Computed values

DFT-HSE06 predicts that ordered CdSe<sub>0.5</sub>Te<sub>0.5</sub> (R3m) (on the lattice of Hg2SeTe) has a theoretical min. direct gap of 1.048 eV. rev-vdW-DF2 predicts that ordered Hf<sub>0.5</sub>Zr<sub>1.5</sub>PbAs (P-6m2) (remark: doubtful: it includes the strain energy of another functional's geometry) has a formation energy per atom of -0.59 eV per atom. optB88-vdW gives Zr5NbC5 (C2/m) (+1.5% uniaxial strain along [001], other dimensions held) an average DOS within approximately ±0.4 eV of the Fermi level of 0.346 states/eV per atom. rigid-ion Morse (force field) gives Zr<sub>3</sub>Sr<sub>4</sub>O<sub>10</sub> (I4/mmm) a softest optical mode frequency at q = 0 (negative if unstable) of 54.40 cm^-1. DFT-HSE06 predicts that Cd<sub>3</sub>Pt<sub>4</sub>Mn (Pmmm) has a formation energy per atom of -0.55 eV per atom. r²SCAN+rVV10 predicts that WSn4C5 (P3m1) has a formation energy per atom of 0.77 eV per atom. DFT-PBEsol predicts that Zn<sub>2</sub>Si<sub>2</sub>P<sub>3</sub>Bi (C2) has a V/N of 21.0 Å3/atom. PET-OMat-S (machine-learned potential) gives A15 AuNb<sub>3</sub> (-0.75% uniaxial strain along [001]) a strain energy per atom of 0.601 meV/atom and a uniaxial stress (tension positive) of -1.444 GPa. TM predicts that Fe<sub>2</sub>B (I4/mcm) (-1.2% biaxial strain in the (001) plane) has an average DOS within approximately ±0.2 eV of the Fermi level of 0.670 states/eV per atom, a spin polarization near E<sub>F</sub> of -18.33 % and a largest local magnetic moment (spin contribution) of 1.870 μ_B. In experiments on unstrained Fe2B (tetragonal CuAl2-type, I4/mcm), the ordered moment is 1.9 μB (for Fe). WC gives Hf<sub>2</sub>AlKO<sub>6</sub> (Amm2) a theoretical min. direct gap of 3.000 eV. DFT-r2SCAN predicts that Zn<sub>3</sub>Ni (I4/mmm) (on the lattice of NiAu3) has a mean magnitude of the group velocity on the Fermi surface of 7.834 10⁵ m/s and a largest local magnetic moment (spin contribution) of 0.000 μ_B. SOGGA predicts that Pb<sub>2</sub>ZnFeO<sub>6</sub> (R3) (+3% uniaxial strain along [0001], other dimensions held) has a theoretical electronic band gap of 0.00 eV. SevenNet-0 (machine-learned potential) predicts that CdHfPd2 (Fm-3m) has a stiffness matrix element C11 of 127.9 GPa, a stiffness matrix element C12 of 138.9 GPa and a stiffness matrix element C44 of 42.70 GPa. SevenNet-0 (machine-learned potential) gives D022 ZrAl3 (I4/mmm) a V/N of 17.7 Å3/atom. DFT-r2SCAN gives MgPb<sub>5</sub>SeTe<sub>5</sub> (P3m1) a formation energy per atom of -0.61 eV per atom. DFT-PBEsol gives RbLi2SbCl6 (R-3) (remark: without LO-TO splitting) a maximum zone-center phonon frequency (no LO-TO splitting) of 310 cm^-1. DFT-r2SCAN predicts that Sr5LaN4 (C2/m) (+1% biaxial strain in the (100) plane) has a V/N of 24.4 Å3/atom. DFT-r2SCAN predicts that Mg4La4N4SO3 (Cm) (+4.5% biaxial strain in the (001) plane, other dimensions held) (remark: doubtful: two programs disagree under PBEsol) has a strain energy per atom of 37.93 meV/atom. PET-OMat-S (machine-learned potential) gives Mo<sub>5</sub>Mn<sub>4</sub>Ta (P4/mmm) a softest optical mode frequency at q = 0 (negative if unstable) of 53.72 cm^-1. DFT-PBEsol gives Ca4Hf3O10 (I4/mmm) a hole effective mass (harmonic mean over directions) of 1.349 m0. DFT (LDA) predicts that SnCdGePAs (P1) has a formation energy per atom of 0.00 eV per atom. PBEsol+D3 predicts that C<sub>4</sub>H<sub>7</sub>I<sub>2</sub>NS<sub>2</sub> (Cc) (at 2.5 GPa) has a hole effective mass (harmonic mean over directions) of 1.740 m0. DFT-HSE06 predicts that cubic Pb2ScNbO6 (Fm-3m) has a theoretical electronic band gap of 3.67 eV. When Pb2ScNbO6 (alloy, Pm-3m) is measured, the band gap is 3.2 eV (optical absorption edge). DFT-PBEsol predicts that PdCo<sub>3</sub>Mn (Imm2) (remark: doubtful) has a formation energy per atom of 0.10 eV per atom.